Calculated properties

niobium(III) oxide(01-12) surface (R-3c) by r2SCAN meta-GGA -> work function 3.39 eV
TiAl3-type VPd<sub>3</sub>(114) surface by r2SCAN meta-GGA -> work function 4.56 eV
V6CSb2Te2 (R-3m), (11-20) surface by DFT (PBEsol) -> work function 3.82 eV
Fe<sub>3</sub>CoAl<sub>4</sub>(110) surface (P4/mmm) by r2SCAN meta-GGA -> work function 4.64 eV
tin diselenide(210) surface (Pa-3) by r2SCAN+rVV10 -> work function 4.88 eV [lab value: SnSe2 (1T (CdI2-type), P-3m1): work function 5.35 eV (film, (001) face, UPS)]
ZrWN<sub>2</sub>(111) surface (P2<sub>1</sub>/m) by r2SCAN meta-GGA -> work function 2.72 eV
Cr5PdGa6 (Immm), (123) surface by r2SCAN meta-GGA -> work function 4.51 eV
VCrGaN(101) surface (Pnma) by r2SCAN meta-GGA -> work function 4.00 eV
Ta<sub>2</sub>Mn<sub>3</sub>Co(20-25) surface (R-3m) by r2SCAN meta-GGA -> work function 4.03 eV
YMnC(102) surface (P4<sub>2</sub>/nnm) by r2SCAN meta-GGA -> work function 2.97 eV
tetragonal pentatungsten trisilicide(100) surface by r2SCAN meta-GGA -> work function 4.30 eV
Tc<sub>2</sub>SBr<sub>2</sub>Cl<sub>4</sub>(40-1) surface (C2/m) by r2SCAN+rVV10 -> work function 6.42 eV
Lu2WRu6Sn3 (Immm), (132) surface by r2SCAN meta-GGA -> work function 4.20 eV
Co<sub>4</sub>Ni<sub>3</sub>B<sub>3</sub>(10-10) surface (P6<sub>3</sub>mc) by r2SCAN meta-GGA -> work function 4.78 eV
YFe<sub>3</sub>(0001) surface (R-3m) by r2SCAN meta-GGA -> work function 2.84 eV
Y<sub>2</sub>Co<sub>3</sub>Ru(0001) surface (R-3m) by r2SCAN meta-GGA -> work function 2.96 eV
CuMnS<sub>4</sub>(001) surface (P2<sub>1</sub>/c) by r2SCAN meta-GGA -> work function 5.06 eV
Mo2N3 (P63/mmc), (0001) surface by r2SCAN meta-GGA -> work function 7.15 eV
MnIr<sub>3</sub>(10-17) surface (R-3m) by r2SCAN meta-GGA -> work function 4.98 eV
VCrCo<sub>2</sub>Si<sub>2</sub>(112) surface (P2<sub>1</sub>/m) by DFT (PBEsol) -> work function 4.84 eV
Ba<sub>2</sub>Fe<sub>3</sub>RuGe<sub>4</sub>(100) surface (C2) by r2SCAN meta-GGA -> work function 3.44 eV
Th2Fe2In (Cmmm), (111) surface by r2SCAN meta-GGA -> work function 3.61 eV
FeCoIr<sub>2</sub>(111) surface (I-4m2) by r2SCAN meta-GGA -> work function 4.85 eV
Fe5Co2 (R-3m), (11-20) surface by r2SCAN meta-GGA -> work function 4.90 eV